| Formula | Space group | System | Method | Remark | Result | measured |
|---|---|---|---|---|---|---|
| C₂₆H₂₈N₄O₂ | P2₁/c | at p = 1 GPa | HSE06+D3(BJ) | - | calculated E_g 2.7 eV | - |
| Cl4 I2 Ni1 V1 | C2/m | - | DFT-LDA | - | calculated E_g 0.0 eV | - |
| C₁₀H₈Br₂F₂Sb₂Pt | P1̄ | - | rVV10 | - | volume 14 Å³ per atom | - |
| Au1 Cl3 | P2₁/c | - | HSE06+D3 | - | length of lattice vector a 6.716 angstrom; b-axis lattice constant 11.23 angstrom; unit-cell edge length c 6.657 angstrom; volumetric mass density 4.420 g/cc; nearest-neighbor distance averaged over all atoms 2.267 angstrom; ∠(a, c) of the conventional cell 114.8 ° | a = 6.57, b = 11.04, c = 6.44 Å (X-ray cell quoted from Acta Cryst. 11, on the paper's own axes), density = 4.7 g/cm³ |
| Cu3AgCd2Si2O4Te4 | C2 | - | r2SCAN meta-GGA | - | hole effective mass m_h* harmonically averaged over directions 0.900 mₑ | - |
| Br4 Cl2 Ge3 | P3̄m1 | - | r2SCAN+rVV10 | - | volume 28 Å³ per atom | - |
| Ca2 Ni1 O6 Pt1 | P3̄m1 | - | PBEsol+DMFT | - | highest long-lived on-site d-electron moment in the paramagnetic (PM) phase 0.056 μB; maximum instantaneous local moment of a d shell 1.176 μB | - |
| Al1 B2 N2 P1 | P3m1 | at p = 4 GPa | HSE06 hybrid DFT | - | calculated E_g 0.9 eV | - |
| Cd2 Hg1 Te3 | Imm2 | - | DFT-LDA | doubtful: the gap is so narrow that the bands may be crossed or inverted | calculated direct band gap 0.039 eV | - |
| Cd5Cu | P4/mmm | - | DFT (PBEsol) | - | frequency of the lowest Γ-point optical mode (negative values denote imaginary frequencies) 26.23 1/cm | - |
| Cu1 Ni5 Sb2 | R3m | R3m ordered phase, 25% dissimilar pairs | r2SCAN meta-GGA | - | volumetric mass density 9.153 g/cc; nearest-neighbor distance averaged over all atoms 2.474 angstrom; length of lattice vector a 4.065 angstrom; unit-cell edge length c 45.67 angstrom | - |
| Zr6TiV3Ag2 | I4mm | - | r2SCAN meta-GGA | doubtful | E_form 0.0 eV atom⁻¹ | - |